According to r²SCAN, ZnCu<sub>2</sub>SiO<sub>4</sub> (P-3m1, No. 164) has a magnetic moment of 0.04 μB per atom. According to HSE, MnSnSe3 (R3) (-2% uniaxial strain along [0001]) has a magnetic moment of 0.76 μB per atom. At the r²SCAN level, Cr<sub>2</sub>HfTiN<sub>4</sub> (chromium hafnium titanium nitride) (P2/m, No. 10) (remark: doubtful) shows a magnetic moment of 0.51 μB per atom. According to GGA-PBE, Heusler Ni2MnSn (Fm-3m) has a magnetic moment of 0.99 μB per atom. Measurements on Ni2MnSn (Fm-3m) find a saturation moment per atom of 1.012 μB (saturation magnetisation).